manganese palladium arsenide MnPdAs [F-43m] by r²SCAN+rVV10 => atomic volume 17 Å3/atom
Mo3Zn5Al4 [I4/mmm] by DFT-r2SCAN => atomic volume 14 Å3/atom
cesium platinum phosphide Cs2PtP2 [Cmcm] by DFT-r2SCAN => atomic volume 32 Å3/atom
rubidium gold oxide RbAuO2 [Cmcm] by DFT-PBE => atomic volume 23 Å3/atom; vs lab value: volume = 20.89 Å³/atom (diffraction)
barium magnesium antimonide BaMg5Sb4 [Pmmn] by DFT-r2SCAN => atomic volume 30 Å3/atom
Na2Co2Si2O7 [C2] by DFT-r2SCAN => atomic volume 13 Å3/atom
Y-Fe-Co compound YFe3Co2 [P6/mmm] by DFT-r2SCAN => atomic volume 15 Å3/atom
lithium europium arsenide LiEuAs [P-62m] by DFT-r2SCAN => atomic volume 23 Å3/atom